We ran vdW-DF2 on monoclinic Ag2AuSn4 (No. 12) (+3% biaxial strain in the (001) plane) and found that its computed energy gap is 0.00 eV.
We ran sX-LDA on orthorhombic AgAuBa4O6 (No. 63) and found that its computed Eg^dir is 2.926 eV.
When FePdNi (C2/m) is calculated with HISS, the average DOS within approximately ±0.2 eV of the Fermi level is 0.324 states/eV per atom, the DOS spin polarization near EF is -26.43 % and the largest single-site spin moment (m_max) is 3.531 Bohr magnetons.
When tetragonal AsPd5V (No. 123) is calculated with GGA-PBEsol, the lattice parameter a is 3.911 Å, the c-axis lattice parameter is 6.912 Å, the ρ_calc is 10.34 g cm⁻³ and the mean NN distance is 2.562 Å.
When orthorhombic tridymite (O2Si) (No. 20) (+0.8% biaxial strain in the (010) plane) is calculated with GGA-PBEsol, the total energy per atom referenced to zero strain is 0.118 meV atom⁻¹ and the average in-plane stress (tensile positive) is 0.249 GPa.
We ran AM05 on trigonal C4SiTa2Ti (No. 156) (+2% biaxial strain in the (10-10) plane) and found that its average DOS within approximately ±0.2 eV of the Fermi level is 0.476 states/eV per atom, its total energy per atom referenced to zero strain is 8.479 meV atom⁻¹ and its average in-plane stress (tensile positive) is 5.451 GPa.
When hexagonal CrO2Sn (No. 194) (spins up-down-up-down) is calculated with r²SCAN, the largest single-site spin moment (m_max) is 2.756 Bohr magnetons and the relative energy (ferromagnetic start = 0) is 2.185 meV per Cr atom.
We ran DD-RSH-CAM on MgZnO2 (I-42d) (+0.75% biaxial strain in the (001) plane) and found that its computed energy gap is 5.30 eV. In experiments on Mg0.5Zn0.5O (alloy), the band gap is 4.5 eV (film, metastable solid solution).
When rhombohedral Ni2Sn2TaY (No. 160) is calculated with MACE-MPA-0 (machine-learned potential) (remark: without LO-TO splitting), the highest phonon wavenumber at q = 0 (without LO–TO splitting) is 236 cm^-1.
We ran GGA-PBEsol on orthorhombic Lu2Pd6Sc3Y (No. 71) (+0.5% uniaxial strain along [001]) and found that its volume is 18.7 A^3/atom.
When B2 RuTi is calculated with PET-OMat-S (machine-learned potential), the volume is 14.6 A^3/atom. Measurements on it find a volume of 14.47 Å³/atom (diffraction).
When monoclinic O4PtTi (No. 10) is calculated with MS-B86bl (remark: doubtful: the gap is so narrow that the bands may be crossed or inverted), the computed Eg^dir is 0.043 eV.
When rhombohedral CaCl3In (No. 160) is calculated with AM05, the enthalpy of formation is -1.68 eV/atom.
We ran HSEsol on tetragonal ErSiTi (No. 129) (+2.4% biaxial strain in the (110) plane) and found that its computed energy gap is 0.00 eV.
We ran DFT-LDA on tetragonal FeHfPd6 (No. 123) and found that its computed energy gap is 0.00 eV.
When SrMgGa4 (P-6m2) is calculated with DFT-LDA, the average DOS within approximately ±0.2 eV of the Fermi level is 0.254 states/eV per atom.
We ran PET-MAD-S 1.6 (machine-learned potential) on orthorhombic B3In3PSb5 (No. 25) and found that its minimum optical phonon frequency ω_min at the Γ point (imaginary modes negative) is -214.9 cm^-1.
We ran GGA-PBEsol on orthorhombic Cs2O2Pd (No. 71) and found that its Voigt–Reuss–Hill shear modulus is 24.86 GPa, its Hill Young's modulus EH is 65.29 GPa, its Poisson's ratio (Voigt–Reuss–Hill average) is 0.313, its longitudinal sound velocity vl (polycrystalline) is 3.653 km/s and its transverse wave speed cT in a polycrystalline solid is 1.906 km/s.
We ran mBEEF on tetragonal BaO4W (+4.5% shear strain between [001] and [110]) (remark: doubtful) and found that its orientationally averaged effective hole mass (harmonic average) is 3.401 m0.
When monoclinic NaRbSe2Zn (No. 15) is calculated with mBJ, the computed energy gap is 3.62 eV.
We ran MACE-MPA-0 (machine-learned potential) on monoclinic CoPd2Si4Zr (No. 6) (remark: doubtful: it relaxed to a cell whose proportions differ from the given one's by over 8%) and found that its B0 is 129 GPa.
We ran GGA-PBEsol on rhombohedral Fe4Hf3In (No. 166) and found that its average DOS within approximately ±0.2 eV of the Fermi level is 1.057 states/eV per atom.
When tetragonal Ca2LiO6Ru (No. 87) (+0.8% uniaxial strain along [110]) is calculated with PBEsol+DMFT, the largest long-lived d-shell local moment in the paramagnetic state is 0.525 Bohr magnetons, the max. d-shell μ_inst is 1.751 Bohr magnetons and the quasiparticle mass enhancement factor m*/mb is 1.336.
We ran GGA-PBEsol on tetragonal PtTi8 (No. 139) (remark: doubtful: the cell is unstable against strain in DFT) and found that its C11 is -617.3 GPa, its C12 is 899.7 GPa, its C13 is 119.0 GPa, its C33 is 166.5 GPa and its C44 is 50.37 GPa.
When monoclinic Cd2K2SrTe4 (No. 12) is calculated with HSE, the lattice parameter a is 17.61 Å, the unit-cell parameter b is 4.634 Å, the c-axis lattice parameter is 8.743 Å, the ρ_calc is 4.470 g cm⁻³, the mean NN distance is 3.062 Å and the conventional unit cell angle β is 110.2 °.
When trigonal O2SYb2 (No. 164) (at 3 GPa) is calculated with SG4, the volume is 14.7 A^3/atom.
When rhombohedral Ag2GaInY4 (No. 166) is calculated with MS0, the volume is 24.3 A^3/atom.
We ran AM05 on Sc2B3N5 (I-4m2) (remark: doubtful: the gap is so narrow that the bands may be crossed or inverted) and found that its computed Eg^dir is 0.085 eV.
We ran GGA-PBEsol on Mg2Ru3O8 (C2/m) and found that its minimum optical phonon frequency ω_min at the Γ point (imaginary modes negative) is -229.5 cm^-1.
We ran r2SCAN+D3(BJ) on triclinic HfI2S2 (No. 2) and found that its volume is 30.5 A^3/atom.
We ran HISS on LiAgSc2Se4 (I-4) and found that its minimum optical phonon frequency ω_min at the Γ point (imaginary modes negative) is 45.29 cm^-1.
When monoclinic Ge2In4La3 (No. 12) is calculated with HSE, the average DOS within approximately ±0.2 eV of the Fermi level is 0.302 states/eV per atom, the Voigt–Reuss–Hill shear modulus is 38.75 GPa, the Hill Young's modulus EH is 94.90 GPa, the Poisson's ratio (Voigt–Reuss–Hill average) is 0.225, the longitudinal sound velocity vl (polycrystalline) is 3.997 km/s and the transverse wave speed cT in a polycrystalline solid is 2.381 km/s.